r2SCAN run on ZrO2 in No. 15 finished: volume = 15.3 Å³/atom; vs lab value: ZrO2 (P21/c): volume = 11.72 Å³/atom (diffraction)
G0W0 with spin-orbit coupling run on SbAsS3 in No. 62 finished: calculated band gap = 1.91 eV; vs lab value: SbAsS3 (amorphous): optical gap = 1.87 eV (film, 298 K, indirect allowed Tauc fit, after 532 nm laser illumination, optical transmission)
r2SCAN+U run on Mn6Fe17O32 in No. 10 finished: theoretical density = 4.90 g cm⁻³, energy above the convex hull of competing phases = 64 meV/atom
r2SCAN+U run on InTiF4 in No. 63 finished: theoretical density = 4.21 g cm⁻³, energy above the convex hull of competing phases = 35 meV/atom, Fermi-level density of states = 0.01 per eV per atom